Simulation summary

With PBEsol, we obtain for LiCaHfNbO6 (No. 216) an E_form of -2.95 eV/atom.
In the lab, BaTiO3 (P4mm) shows a formation enthalpy of -1660 kJ/mol (298 K, Barin's thermochemical tables). Calculations on cubic BaTiO3 (No. 221) with r2SCAN+rVV10 yield an E_form of -3.49 eV/atom.
Calculations on CaCdAlSi2 (No. 156) with PBE yield an E_form of -0.12 eV/atom.
Calculations on ordered Ta0.375Nb0.625N (No. 156) with PBE (remark: doubtful: it includes the strain energy of another functional's geometry) yield an E_form of -1.21 eV/atom.